Computed values

When Ca3Al4B12 [I4/mmm] is calculated with r²SCAN, the average volume per atom is 13 Å³ per atom. When LiHo(CN2)2 [C2/m] is calculated with r²SCAN+rVV10, the average volume per atom is 12 Å³ per atom. When monoclinic Ag2Fe4Se2S5 [C2] is calculated with r²SCAN, the average volume per atom is 22 Å³ per atom. When monoclinic NiMnF8 [C2/m] is calculated with r²SCAN+U, the average volume per atom is 12 Å³ per atom. When monoclinic LaCBr [C2/m] is calculated with r²SCAN+rVV10, the average volume per atom is 25 Å³ per atom. We ran r²SCAN+U on cubic HeFe2F6 [Fm-3m] and found that its average volume per atom is 13 Å³ per atom. When Ni3SnSbS2 [R-3m] is calculated with r²SCAN, the average volume per atom is 16 Å³ per atom. We ran r²SCAN+rVV10 on K3PdP2I [Cmcm] and found that its average volume per atom is 30 Å³ per atom. We ran r²SCAN on LuWO2 [Fm-3m] and found that its average volume per atom is 11 Å³ per atom. When tetragonal Rb2NaGdCl6 [P4/mnc] is calculated with r²SCAN+rVV10, the average volume per atom is 29 Å³ per atom. When cubic Na3AuO [Pm-3m] is calculated with r²SCAN, the average volume per atom is 19 Å³ per atom. When rhombohedral MgHfS3 [R-3] is calculated with r²SCAN+D3, the average volume per atom is 21 Å³ per atom. When Ru2BeSi [Fm-3m] is calculated with PBE, the average volume per atom is 12 Å³ per atom. When orthorhombic Ra2HgAs2 [Ibam] is calculated with r²SCAN+rVV10, the average volume per atom is 35 Å³ per atom. As measured, CsCrCl3 (P63mc) has a volume of 28.38 Å³/atom (diffraction). When cubic CsCrCl3 [Pm-3m] is calculated with PBE, the average volume per atom is 26 Å³ per atom. When rhombohedral Co3GaSnS2 [R-3m] is calculated with PBE, the average volume per atom is 15 Å³ per atom. When RbBi2CuTe4 [Cmcm] is calculated with r²SCAN+rVV10, the average volume per atom is 34 Å³ per atom. We ran PBE on monoclinic Zr2Ir2Si [C2/m] and found that its average volume per atom is 18 Å³ per atom. When LaB3O6 (C2/c) is measured, the volume is 10.53 Å³/atom (diffraction). When monoclinic LaB3O6 [Cc] is calculated with HSE06, the average volume per atom is 9 Å³ per atom. We ran r²SCAN+rVV10 on rhombohedral RbSbBr6 [R-3] and found that its average volume per atom is 33 Å³ per atom. We ran r²SCAN on cubic Rb2TlHgF6 [Fm-3m] and found that its average volume per atom is 19 Å³ per atom. When orthorhombic MnSeI [Pmmn] is calculated with r²SCAN, the average volume per atom is 30 Å³ per atom. In the lab, KBiO2 (C2/c) shows a volume of 18.92 Å³/atom (diffraction). We ran rev-vdW-DF2 on monoclinic KBiO2 [Pm] and found that its average volume per atom is 19 Å³ per atom. We ran HSE06 on orthorhombic Li5MgSnBi [Pmm2] and found that its average volume per atom is 19 Å³ per atom. When Rb2Ga4O7 [P-1] is calculated with r²SCAN, the average volume per atom is 16 Å³ per atom. As measured, Ba3(PO4)2 (R-3m) has a volume of 14.64 Å³/atom (diffraction). When mazorite (Ba3(PO4)2) is calculated with PBE, the average volume per atom is 15 Å³ per atom. As measured, As2Se3 (P21/c) has a volume of 25.93 Å³/atom (diffraction). We ran r²SCAN+rVV10 on monoclinic As2Se3 [P21/c] and found that its average volume per atom is 26 Å³ per atom. When monoclinic Mn2Pt3O8 [C2/m] is calculated with r²SCAN+U+rVV10, the average volume per atom is 12 Å³ per atom. We ran r²SCAN on cubic VW2Mo [Fm-3m] and found that its average volume per atom is 15 Å³ per atom. In experiments on RbAu (Pm-3m), the volume is 34.64 Å³/atom (diffraction). We ran HSEsol on RbAu [P63/mmc] and found that its average volume per atom is 36 Å³ per atom. When NiCoO2 [P4/mmm] is calculated with r²SCAN+U, the average volume per atom is 9 Å³ per atom. When Sr3AlO4F [I4/mcm] is calculated with r²SCAN, the average volume per atom is 14 Å³ per atom.